DFT results

Mn2Ge in P63/mmc, no. 194, magnetic moments reversed on every other (11-20) plane; r2SCAN meta-GGA; net magnetic moment 0.00 μB per atom
NbAl2Co in I4/mmm, no. 139, magnetic moments reversed on every other (001) plane; DFT (PBEsol); net magnetic moment 0.00 μB per atom
Co4PdFe in Pmm2, no. 25; DFT-LDA; net magnetic moment 1.55 μB per atom
Fe3B in I-42m, no. 121; SOGGA; net magnetic moment 1.33 μB per atom
CdMn2GeO6 in R3, no. 146, lattice fixed to that of MgMn2GeO6; DFT (PBEsol); net magnetic moment 0.20 μB per atom
double perovskite La2FeCoO6 in R-3, no. 148; r2SCAN meta-GGA; net magnetic moment 0.50 μB per atom
Cr6FePd5 in Immm, no. 71; r2SCAN meta-GGA; net magnetic moment 1.51 μB per atom
Fe4Co2SiGe in P-4m2, no. 115, +2.25% shear deformation between [001] and [100]; optPBE-vdW; net magnetic moment 1.24 μB per atom
RhCo2 in Fd-3m, no. 227; DFT (PBEsol); net magnetic moment 1.52 μB per atom
PtCo3Pd in Imm2, no. 44, lattice fixed to that of FeCo3Pd; HSE06 hybrid DFT; net magnetic moment 1.36 μB per atom
MnCoCu2Te4 in P-42m, no. 111; HSE06 hybrid DFT; net magnetic moment 0.00 μB per atom
Ba2MnZn2As2O2 in I4/mmm, no. 139, magnetic moments reversed on every other (001) plane; HSE06 hybrid DFT; net magnetic moment 0.00 μB per atom
Cs2CrClBr5 in I4mm, no. 107, ferromagnetic; HSE06 hybrid DFT; net magnetic moment 0.22 μB per atom
LiSmPd2P2 in P-3m1, no. 164, under uniaxial strain of +1.2% in the [1-100] direction; BEEF-vdW; net magnetic moment 0.93 μB per atom
LaNiO2 in P4/mmm, +0.8% uniaxial strain along [001]; r2SCAN meta-GGA; net magnetic moment 0.23 μB per atom
Zr2FeAl3 in P63/mmc; optB86b-vdW (remark: not the ground state; doubtful); net magnetic moment 0.10 μB per atom
LaVNO in P4/mmm, no. 123; DFT (PBEsol); net magnetic moment 0.00 μB per atom
FeIr3 in Pm-3m, +1.6% uniaxial strain along [001]; PBEsol+SOC; net magnetic moment 0.00 μB per atom
L12-ordered Fe3Pt, under uniaxial strain of +1.5% in the [110] direction; DFT (PBEsol); net magnetic moment 2.10 μB per atom [experiment: unstrained Fe0.75Pt0.25 (Pm-3m): saturation moment per atom = 2.15 μB]
URuGa in P-62m, no. 189, under uniaxial strain of +0.75% in the [0001] direction; r2SCAN meta-GGA; net magnetic moment 0.65 μB per atom
EuCu2Si2 in I4/mmm, no. 139, 8 GPa; DFT (PBEsol); net magnetic moment 1.33 μB per atom
FeCoAl2 in P4/mmm; WC; net magnetic moment 0.09 μB per atom
FeCo2Ni in I-4m2; TM; net magnetic moment 1.62 μB per atom
MnAl in Pm-3m, no. 221, under uniaxial strain of +0.75% in the [111] direction; TM; net magnetic moment 0.95 μB per atom
Rb3NiO2 in P42/mnm, no. 136, magnetic moments reversed on every other (001) plane; PBEsol+U; net magnetic moment 0.00 μB per atom
B20 MnGe; r2SCAN-L; net magnetic moment 1.01 μB per atom [experiment: saturation moment per atom = 1 μB (cubic B20 (FeSi type), ceramic, high-field magnetisation)]
HfV in Pm-3m, no. 221, parallel spins; DFT (PBEsol); net magnetic moment 0.94 μB per atom
BaAg2CuF8 in I-4; vdW-DF-C09 (remark: doubtful: the run may have ended in a false, metastable or unconverged electronic or spin state); net magnetic moment 0.00 μB per atom
C5H10N2NiO8 in P-1, no. 2, 2 GPa; r2SCAN+rVV10+SOC; net magnetic moment 0.08 μB per atom
FeCu3 in I4/mmm, no. 139, lattice fixed to that of FeIr3; HSE06 hybrid DFT; net magnetic moment 0.86 μB per atom
Ni in Fm-3m, -1.5% uniaxial strain along [111]; r2SCAN meta-GGA; net magnetic moment 0.72 μB per atom [experiment: unstrained Ni (Fm-3m): saturation moment per atom = 0.6 μB (bulk value)]
SmMnSi in P4/nmm, no. 129; DFT (PBEsol); net magnetic moment 2.62 μB per atom